How well do first-principles methods describe Ca2Ge7O16 (P-4b2)?

Volume: lab: 11.92 Å³/atom (295 K, diffraction) | calculated: r2SCANh 11.94 Å³/atom; PBE0 12.06 Å³/atom; HSE 12.06 Å³/atom; r²SCAN 12.03 Å³/atom
Band gap: lab: 5.5 eV (optical gap, powder, diffuse reflectance) | calculated: DD-r2SCANH with spin-orbit coupling 6.73 eV; evGW0 6.33 eV; r2SCANh 4.89 eV; G0W0 with spin-orbit coupling 5.99 eV; r²SCAN 3.85 eV; GW (G0W0 from r2SCAN) 5.99 eV; HSE 5.08 eV; HSE06 with spin-orbit coupling 5.05 eV; DD-RSH-CAM with spin-orbit coupling 7.09 eV; PBE0 5.82 eV